Calculated properties

Zn₄Se₃S (space group No. 215)
functional: LDA
energy of mixing from ZnS and ZnSe in the F-43m structure: 7.374 meV/atom

CoSbS(001) slab (space group No. 198), 11.7 Å film
functional: PBE
computed band gap: 0.15 eV
experiment: bulk CoSbS (pararammelsbergite type, Pbca): band gap = 0.5 eV (thermal gap, from data above 600 K, resistivity vs temperature)

Hg₂Mg₃S₄Se(11-20) slab (space group No. 160), 4.1 Å film
functional: HSE06
computed band gap: 2.98 eV

4H-SnS2 (space group P63mc), sheet, 2 layers
functional: PBE+D2
ionization energy: 6.71 eV
experiment: SnS2 (P-3m1): ionisation energy = 6.44 eV (single crystal, 300 K, slight surface contamination, possible band bending, XPS)

Hg₂Zn₃S₄Se(11-20) slab (space group No. 160), 7.9 Å film
functional: PBEsol
surface energy: 0.29 J/m²

InSe (space group No. 160), sheet, 2 layers
functional: rev-vdW-DF2
computed band gap: 1.00 eV
experiment: InSe (R3m): band gap = 1.62 eV (nanostructure, 4 layers, 300 K, Photoluminescence)

KLiHfN₂ (space group No. 115)
functional: HSEsol
computed band gap: 2.66 eV

anti-NiAs-type NbN(11-20) slab, 7.5 Å film
functional: PBE
work function: 3.91 eV
experiment: NbN (phase not stated): work function = 3.92 eV

PdNi₂ (space group No. 139)
functional: MEAM (force field)
shear modulus (Hill average): 73.71 GPa
Young's modulus (Hill average): 195.4 GPa
elastic constant C11: 309.9 GPa
elastic constant C12: 108.0 GPa
elastic constant C13: 154.8 GPa
elastic constant C33: 230.8 GPa

ilmenite-type CoTiO₃
functional: PBE
lattice constant a: 5.063 Å
lattice constant c: 14.00 Å
density: 4.963 g/cm³
mean distance to the nearest neighbour: 1.917 Å
shortest distance between two atoms: 1.885 Å
experiment: a = 5.066, c = 13.918 Å (ilmenite type, 298 K, X-ray diffraction), density = 5 g/cm³

cuprite (Cu₂O), (111) surface plane, 7.3 Å film
functional: revPBE
remark: doubtful: it includes the strain energy of another functional's geometry
surface energy: 0.52 J/m²

AlGaSeS, sheet
functional: PBE
mean distance to the nearest neighbour: 2.393 Å
height between the outermost atoms: 4.747 Å
lattice constant a: 6.419 Å
mean distance from Al to its 4 nearest neighbours: 2.399 Å
mean distance from Ga to its 4 nearest neighbours: 2.486 Å

GaSe, Sn dopant on a Ga site in a sheet, 1 in 18
functional: LDA
remark: doubtful
net spin moment of the cell: 0.499 μB
largest spin moment on one atom: 0.071 μB

InGaSSe, Pb dopant on an In site in a sheet, 1 in 9
functional: BLYP+D3
remark: doubtful: it includes the strain energy of another functional's geometry
substitution energy: 1.29 eV

CaHF(110) slab (space group No. 216), 9.7 Å film
functional: HSE06@PBE
ionization energy: 5.65 eV

TiW2 (space group Cmmm)
functional: r2SCAN
density of states within about 0.2 eV of the Fermi level: 0.892 states/eV per atom

MoSSe, Bi dopant on a Mo site in a sheet, 1 in 12
functional: optB86b-vdW
remark: doubtful
work function: 5.23 eV

ZrTiS₄(010) slab (space group No. 11), 5.5 Å film
functional: r2SCAN
ionization energy: 6.35 eV

baddeleyite (ZrO₂)
functional: PBE0@PBE
computed band gap: 6.31 eV
experiment: band gap = 5.5 eV

ScHgGaO₄(11-20) slab (space group No. 160), 8.3 Å film
functional: PBEsol
surface energy: 0.74 J/m²

GaAlN₂(11-20) slab (space group No. 156), 9.4 Å film
functional: PBEsol
surface energy: 2.13 J/m²

Mn2Fe3, (001) film, about 13 Å thick ({310} on the underlying cubic axes), with Ti for the outermost Mn
functional: r2SCAN
remark: doubtful
work function: 3.56 eV

InGaS₃ (space group No. 9)
functional: AM05
computed smallest direct gap: 1.331 eV
experiment: InGaS3 (P61): band gap = 2.73 eV (imaging spectroscopic ellipsometry)

pyrite FeS₂(001) slab (space group No. 205), 10.7 Å film
functional: PW91
remark: doubtful
ionization energy: 5.03 eV